Calculated properties

MgZn₄O₅ [P3m1], 10% unlike-species pairs, P3m1 ordering by MACE-MPA-0 (machine-learned potential) => mean atomic volume 12.4 Å^3/atom
Cu₂ZnSnSe₄ [I4̄2m], (001) in-plane biaxial strain of +1.5% by MACE-MPA-0 (machine-learned potential) => mean atomic volume 24.2 Å^3/atom; vs measured: unstrained Cu2ZnSnSe4 (I-42m): volume = 22.93 Å³/atom (diffraction)
AlPO₄ [P6₃mc], (0001) in-plane biaxial strain of +2.4% by PBE => mean atomic volume 18.4 Å^3/atom; vs measured: unstrained AlPO4 (P3221): volume = 12.88 Å³/atom (298 K, diffraction)
Ni3Sb2PBr [C2], +1.5% uniaxial strain along [100] by MACE-MPA-0 (machine-learned potential) => mean atomic volume 18.8 Å^3/atom
MnFePd₆ [P4/mmm] by PBEsol => mean atomic volume 14.1 Å^3/atom
Ag₃BO₃ [R3̄c] by SevenNet-0 (machine-learned potential) => mean atomic volume 14.6 Å^3/atom; vs measured: volume = 13.59 Å³/atom (diffraction)
HfSi [Cmmm] by r2SCAN => mean atomic volume 17.5 Å^3/atom; vs measured: HfSi (Pnma): volume = 16.97 Å³/atom (diffraction)
hcp Cu [P63/mmc] by PET-MAD-S 1.6 (machine-learned potential) => mean atomic volume 11.5 Å^3/atom; vs measured: Cu (Fm-3m): volume = 11.79 Å³/atom (293 K, diffraction)
InAlAsSb [Pmm2], +1.2% uniaxial strain along [001] by MACE-MPA-0+D3(BJ) (machine-learned potential) => mean atomic volume 28.5 Å^3/atom
ZrSiTe [P4/nmm] by MACE-MPA-0+D3(BJ) (machine-learned potential) => mean atomic volume 20.4 Å^3/atom; vs measured: volume = 21.66 Å³/atom (295 K, diffraction)
Sn2CSe6 [C222], at 4.5 GPa by PBE => mean atomic volume 31.0 Å^3/atom
CrN [P6̄m2], (112̄0) in-plane biaxial strain of -1.2% by PET-OMAD-S (machine-learned potential) => mean atomic volume 7.7 Å^3/atom; vs measured: unstrained CrN (Fm-3m): volume = 8.92 Å³/atom (diffraction)
Al₆PAs₃Sb₂ [Cm], under 4 GPa pressure by PET-OMAD-S (machine-learned potential) => mean atomic volume 23.0 Å^3/atom
Sn₂GeSi [I2₁2₁2₁] by PBEsol => mean atomic volume 27.5 Å^3/atom
TiMoN₂ [P3̄m1] by MACE-MPA-0 (machine-learned potential) => mean atomic volume 9.9 Å^3/atom
SrAl₂HfO₆ [R32] by r2SCAN+rVV10 => mean atomic volume 10.1 Å^3/atom